DFT results

Pb3CdTe4 in Cmmm, no. 65 | BEEF-vdW | volume 34.8 Å^3/atom
hcp Al in P63/mmc, +1.6% uniaxial strain along [0001], other dimensions held | DFT (r2SCAN) (remark: without LO-TO splitting) | highest-frequency Γ mode without LO–TO splitting 318 cm⁻¹
Ca3Ag in Pm-3m, no. 221 | DFT-PBEsol | heat of formation -0.03 eV per atom
RaSnF6 in R-3, no. 148, pressure: 6 GPa | DFT (r2SCAN) | static relative permittivity 6.9
MoPtNi2 in I-4m2, no. 119 | WC | electronic density of states near the Fermi level (within about 0.2 eV) 0.794 states/eV per atom | mean Fermi speed 3.028 10⁵ m/s
Cs2AsOF5 in I4mm, no. 107 | hybrid DFT (HSE06) | theoretical lowest direct bandgap 5.451 eV
CuPt in P4/mmm | HSE12s | theoretical electronic band gap 0.00 eV
ZnLi3 in Pm-3m, no. 221 | PET-OMAD-S (machine-learned potential) | heat of formation -0.07 eV per atom
Cs2LaBiS4 in P2/m, no. 10 | hybrid DFT (HSE06) | volume 31.6 Å^3/atom
ordered Mg0.75Cd0.25O in P-6m2, no. 187 | DFT-PBEsol | elastic constant C33 214.8 GPa | elastic constant C44 73.30 GPa | Poisson's ratio (Voigt–Reuss–Hill average) 0.350 | polycrystalline longitudinal sound velocity 6.599 km/s | transverse elastic wave velocity in the polycrystal 3.169 km/s | Debye temperature derived from elastic moduli 458.1 K
MgBeZn2Te4 in R3m, no. 160, -2.4% (10-10) biaxial strain | TASK | theoretical lowest direct bandgap 2.965 eV
PtTe2 in P-3m1 | PET-OMAD-S (machine-learned potential) | volume 24.5 Å^3/atom [measured: volume 24.43 Å³/atom (diffraction)]